Within TPSS, cadmium germanium arsenide (CdGeAs$_2$) [R3m] (at 12 GPa) is found to have a density of states within about 0.2 eV of the Fermi level of 0.267 states/eV per atom and a mean Fermi velocity of 4.704 10⁵ m/s.

NiAg [R-3m] (+1% uniaxial strain along [0001]) was studied in EAM (force field), where its lowest optical phonon at the zone centre (negative if imaginary) equals 90.07 cm⁻¹.

ordered In$_{0.5}$Ga$_{0.5}$As [P3m1] (at 6 GPa) was studied in PBEsol, where its lattice constant a equals 4.023 Å, its lattice constant c equals 6.684 Å, its density equals 5.928 g/cm³, its mean distance to the nearest neighbour equals 2.437 Å and its mean distance from the As site to its 4 nearest neighbours equals 2.480 Å.

CdSmPd [P-62m] was studied in r2SCAN, where its net magnetic moment equals 1.98 μB/atom.

antiperovskite Mn3GaC [Pm-3m] (spins ferromagnetic) was studied in BLYP, where its density of states within about 0.4 eV of the Fermi level equals 0.869 states/eV per atom, its spin polarisation near the Fermi level equals -29.91 % and its largest spin moment on one atom equals 1.315 μB. In experiments on Mn3GaC (Pm-3m), the ordered moment is 1.8 μB (for Mn, in the antiferromagnetic state, by neutron diffraction).

NaAgTe [P4/nmm] was studied in PBE, where its bulk modulus equals 29 GPa.

silver antimonate (AgSbO$_3$) [R-3] (on the lattice of NaSbO3) was studied in PBEsol, where its calculated band gap equals 0.00 eV. Experimentally, unstrained AgSbO3 (ilmenite, R-3) has a band gap of 2.5 eV (ceramic, 300 K, spectroscopic ellipsometry).

Within PBEsol, YGaN$_2$ [P3m1] (remark: doubtful) is found to have a hole mass (harmonic mean over directions) of 1.644 m_e.

TaNbMoSi6 [P2221] (P2221 order with 100% unlike pairs) was studied in PET-OMat-S (machine-learned potential), where its bulk modulus equals 188 GPa.

Li7TaO6 [R3] was studied in LDA (remark: doubtful), where its mean electron effective mass equals 2.30 m_e.

Within PBEsol, TiNb$_3$C$_2$N$_2$ [R3m] is found to have a density of states within about 0.2 eV of the Fermi level of 0.321 states/eV per atom.

TiGe$_3$O$_8$ [Cmmm] was studied in PBE, where its calculated band gap equals 1.62 eV.

Ir$_2$Pt$_2$GeSi [P3m1] was studied in PBE, where its formation energy equals -0.31 eV/atom.

Within rev-vdW-DF2, Pb$_4$S$_2$SeTe [Pmm2] is found to have a lattice constant a of 4.279 Å, a lattice constant b of 4.485 Å, a lattice constant c of 12.05 Å, a density of 7.898 g/cm³ and a mean distance to the nearest neighbour of 2.831 Å.

GaAl2Sb3 [I-4m2] was studied in PBE (remark: without LO-TO splitting), where its highest zone-center phonon frequency equals 326 cm-1.

K2S2O4ClF [Pm] was studied in LDA (remark: doubtful: it relaxed to a cell whose proportions differ from the given one's by over 8%), where its volume equals 16.7 Å³/atom.